Simulation summary

Crystal, Symmetry, System, Method, Remark, Highest zone-center phonon frequency [cm-1], measured
cubic zinc(II) oxide, "F-43m, No. 216", -, LDA, without LO-TO splitting, 408, "ZnO (P63mc): highest zone-centre phonon 551.7 cm⁻¹ (single crystal, 10 K, inelastic neutron scattering)"
Ti7AlN2, Fm-3m, -, SevenNet-0 (machine-learned potential), without LO-TO splitting, 448, -
trigonal selenium, "P3121, No. 152", (10-10) in-plane biaxial strain of -1.5%, vdW-DF2, without LO-TO splitting, 199, "unstrained Se (trigonal, P3121): highest zone-centre phonon 237 cm⁻¹ (A1 mode, Raman scattering)"
orthorhombic ordered Sc0.25In0.5Al0.25N, "Amm2, No. 38", under 12 GPa, r2SCAN, without LO-TO splitting, 714, -
trigonal Ga6P2AsSb3, "P3m1, No. 156", uniaxial strain ε = +3.6% along [0001], r2SCAN, without LO-TO splitting, 336, -
MgY2N, P63/mmc, -, PBEsol, without LO-TO splitting, 401, -
rhombohedral ordered CdSe0.2Te0.8, "R3m, No. 160", -, PET-OMat-S (machine-learned potential), without LO-TO splitting, 172, -
B2 CoFe, -, (110) in-plane biaxial strain of -1.2%, HSE06, without LO-TO splitting, 294, -